Mn2CoGe (P4/mmm, #123)
functional: rVV10
E_form: -0.06 eV per atom

C2H6IAs (Pbca, #61), on the lattice of C2H6ISb
functional: HSE06+D3
calculated minimum direct energy gap: 4.027 eV

Ba3IrO6 (C2/m), +2.4% biaxial strain in the (010) plane, other dimensions held
functional: mBEEF
magnetization M: 0.30 μB per atom

TaAg5Zn4 (P4/mmm)
functional: vdW-DF-cx
calculated energy gap: 0.00 eV

Nb4Ta3Mo2 (P-3m1), at 6 GPa
functional: HSE
calculated energy gap: 0.00 eV

chalcopyrite silver indium ditelluride
functional: GGA-PBEsol
volume per atom: 33.0 Å³/atom
observed: volume = 33.02 Å³/atom (diffraction)

CsErCdTe3 (Cmcm, #63)
functional: BEEF-vdW
magnetization M: 0.46 μB per atom

NbHfPt2S8 (C2/m, #12)
functional: HSE
remark: doubtful: it includes the strain energy of another functional's geometry
E_form: -0.91 eV per atom

BaAg2AlSe4 (I-42m, #121)
functional: DFT-LDA
remark: doubtful: it includes the strain energy of another functional's geometry
E_form: -0.80 eV per atom

NaCl-type indium monophosphide, +1.6% uniaxial strain along [110]
functional: PBEsol+SOC
DOS near EF (about ±0.2 eV): 0.547 states/eV per atom
average vF: 7.281 10⁵ m/s

CrGaB2O6 (R-3, #148)
functional: PET-OMat-S (machine-learned potential)
frequency of the lowest Γ-point optical mode (negative values denote imaginary frequencies): 217.5 cm-1

C15 HfMo2
functional: HSE
DOS near EF (about ±0.2 eV): 0.377 states/eV per atom